Calculated properties

Co4HfZrSi4 [Cmmm] (shear strain of +3.6% between the [010] and [100] directions) was studied in revTPSS, where its average DOS within approximately ±0.2 eV of the Fermi level equals 0.470 states/eV per atom. Within PBE, Ni2In3 [P-3m1] is found to have an average DOS within approximately ±0.2 eV of the Fermi level of 0.351 states/eV per atom, an intraband plasma frequency ωp (isotropic average) of 5.002 eV, an intraband plasma frequency ωp (E ∥ ab) of 5.352 eV, a Drude plasma energy ħω_p along the c axis of 4.215 eV, a bulk resistivity × MFP, directional mean of 14.61 10⁻¹⁶ Ω m² and a bulk resistivity × MFP, basal plane of 13.00 10⁻¹⁶ Ω m². NbWTe4 [P-3m1] was studied in LDA, where its formation energy equals -0.29 eV per atom. Within rev-vdW-DF2, GaAlAsSb [P3m1] (+2% biaxial strain in the (0001) plane) is found to have a calculated min. direct gap of 0.220 eV. Within PBE+U, Na2Mn2B2O7 [Cc] is found to have a max. atomic spin moment ms of 3.890 μB. W2O3S3 [Cmm2] (uniaxial [010] strain of -0.5%) was studied in PBE+D3(BJ), where its unit-cell edge length a equals 7.164 Å, its cell length b equals 9.037 Å, its unit-cell edge length c equals 5.592 Å, its crystallographic density Dx equals 4.696 g/cm³, its average nearest-neighbor distance equals 1.985 Å and its shortest W–neighbor distance in the first coordination shell equals 1.710 Å. Within PBEsol, ScBP2 [P-3m1] is found to have a V/N of 14.7 Å³ per atom. Na3LiCl4 [P-43m] was studied in PBE, where its V/N equals 27.8 Å³ per atom. Sc3AlN4 [I4/mmm] (+0.5% biaxial strain in the (001) plane) was studied in PBEsol, where its E_strain equals 0.655 meV atom⁻¹ and its average in-plane normal stress (+ tensile, − compressive) equals 2.152 GPa. Within r2SCAN+rVV10, HfVO4 [Pmn21] is found to have a max. atomic spin moment ms of 1.009 μB. Cu3Au-type Pt3Pb (at the lattice parameters of Pt3Sn) was studied in SevenNet-l3i5 (machine-learned potential), where its speed of sound (longitudinal, polycrystalline) equals 3.965 km s⁻¹, its aggregate shear-wave velocity VS equals 1.666 km s⁻¹ and its θD from the mean sound velocity equals 219.1 K. Within r2SCAN, TaNbO5 [Pm] is found to have a V/N of 13.8 Å³ per atom. Within GFN1-xTB (tight binding), Si2C3 [R3m] (remark: doubtful: it relaxed to a cell whose proportions differ from the given one's by over 8%) is found to have a V/N of 10.5 Å³ per atom. Within PBE+U, Eu2OsFe3 [P63/mmc] is found to have a formation energy of 0.32 eV per atom. Pb2ZrTaO6 [P4/mmm] (under 12 GPa) was studied in LAK, where its average DOS within approximately ±0.2 eV of the Fermi level equals 0.429 states/eV per atom. Within PBEsol, SiGe5N8 [Pm] is found to have a V/N of 12.3 Å³ per atom. orthorhombic Ag2SO4 [Fddd] was studied in LDA (remark: doubtful: it includes the strain energy of another functional's geometry), where its formation energy equals -1.06 eV per atom. Measurements on Ag2SO4 (Fddd) find a formation enthalpy of -716 kJ/mol (298.15 K, evaluated thermochemical table). Within PBE, an isolated sheet of ZrPtS2Se2 (uniaxial strain of +0.75% in the sheet plane, transverse to the shortest primitive vector) is found to have a transverse in-plane strain ε_trans of -0.139 %. MnIr3 [Cmcm] was studied in PBE, where its average DOS within approximately ±0.4 eV of the Fermi level equals 0.939 states/eV per atom and its max. atomic spin moment ms equals 2.296 μB. Within PBE, a sheet of TiS2 (remark: doubtful: the smearing may have much effect on the result) is found to have an in-plane ⟨Y2D⟩ of 68.04 N/m. Within PBE, HfZr2O6 [C2] (remark: doubtful) is found to have an effective mass of electrons of 0.63 m_0. Sn2Ge2SSe3 [Pm] ((001) in-plane biaxial strain of -2%) was studied in r2SCAN+rVV10, where its d_max from Se to its first coordination shell equals 2.765 Å and its out-of-plane strain normal to (001) equals 1.058 %. orthorhombic BaTiO3 ((010) in-plane biaxial strain of +1%) was studied in GW (G0W0 from PBE), where its calculated min. direct gap equals 4.075 eV. Experiment gives unstrained BaTiO3 (P4mm) a smallest direct gap of 3.05 eV (298 K, optical absorption). Within PBE, La2FeNiGa4 [Amm2] is found to have a unit-cell edge length a of 4.278 Å, a cell length b of 4.280 Å, a unit-cell edge length c of 17.76 Å, a crystallographic density Dx of 6.854 g/cm³, an average nearest-neighbor distance of 2.659 Å and a shortest Ga–neighbor distance in the first coordination shell of 2.434 Å.